Simulation summary

PBEsol+DMFT run on Cs2NaFeClF5 [I4mm] finished: largest lasting moment of a d shell in the paramagnet = 4.809 μB, largest instantaneous moment of a d shell = 4.827 μB
r2SCAN run on Pb4SnSe3Te2 [R-3m] (remark: doubtful) finished: hole mass (harmonic mean over directions) = 0.113 m_e
r2SCAN+rVV10 run on CClN [I4mm], at 6 GPa finished: volume = 16.7 Å³ per atom; vs measured: CClN (Pmmn) at ambient pressure: volume = 21.63 Å³/atom (diffraction)
HSE06 run on Ba2MgSeO6 [Fm-3m], +2.4% biaxial strain parallel to (001) finished: onset of strong absorption (10 per μm) = 4.707 eV, reflectance at 589 nm = 11.21 %, refractive index at 589 nm = 2.007, extinction coefficient at 589 nm = 0.000, refractive index at 193 nm = 2.070, extinction coefficient at 193 nm = 0.029
MS2 run on ScNbO4 [I41/a] finished: calculated smallest direct gap = 3.928 eV; vs measured: ScNbO4 (monoclinic wolframite-type, P2/c): band gap = 4.8 eV (powder, UV-vis diffuse reflectance)
PBEsol run on V2Ir3Cd [P4/mmm] finished: formation energy = -0.34 eV per atom
PBEsol run on Pd6Cu [R-3] finished: density of states within about 0.2 eV of the Fermi level = 1.808 states/eV per atom, shear modulus (Hill average) = 53.20 GPa, Young's modulus (Hill average) = 146.5 GPa, elastic constant C11 = 290.6 GPa, elastic constant C12 = 161.6 GPa, elastic constant C13 = 144.3 GPa
HSE06 run on V3Cr5 [Im-3m] finished: density of states within about 0.2 eV of the Fermi level = 0.385 states/eV per atom